FeAsO4 in C2, monoclinic / DFT (PBEsol) / computed largest energy gap near the Fermi level: 1.458 eV / computed energy of the lowest unoccupied state relative to the highest occupied state: 1.458 eV
Sr2GaSbP in P21/m, (100) surface, 7.0 Å film / HSE06 hybrid DFT (remark: doubtful) / work function Φ: 2.78 eV
Rb2MnHgCl6 in I4/mmm, tetragonal, bromine replacing chlorine, 1/18 substitution / HSE06 hybrid DFT (remark: not the ground state) / computed largest energy gap near the Fermi level: 1.559 eV / computed energy of the lowest unoccupied state relative to the highest occupied state: 1.559 eV / total magnetization of the cell: 15 Bohr magnetons / largest on-site spin moment: 4.584 Bohr magnetons
Ba3HfTi2O9 in P-3m1, Ni substituting for Ti, 1 in 4 / r2SCAN-L (remark: doubtful: it includes the strain energy of another functional's geometry) / energy of substitution: 8.20 eV
Ti4Si3Ge in P2/m, As substituting for Si (site 1 of 3), 8.33% As / HSE06 hybrid DFT / mean density of states in a window of roughly ±0.4 eV centred on EF: 0.373 states/eV per atom
Sr3SiO in Pnma, As substituting for Si, 1 in 8 / CAM-B3LYP / computed largest energy gap near the Fermi level: 1.284 eV / largest on-site spin moment: 0.024 Bohr magnetons [expt.: Sr3SiO (Pnma): optical gap = 0.84 eV (from a Tauc plot for a direct gap, at room temperature, by diffuse reflectance, on a pressed powder)]
InSnCrF6 in P3, trigonal, two-dimensional (2D) nanosheet, 1-layer-thick film / LDA+U / net spin moment: 0.33 Bohr magnetons per atom
BaAu3Si in I4mm, tetragonal, zinc replacing gold (9-fold site), 1/15 substitution / r2SCAN meta-GGA / lattice parameter a: 4.708 Å / unit-cell edge length c: 10.18 Å / average nearest-neighbor distance at the doped site: 2.501 Å / ΔV_atom/V_atom: -0.267 %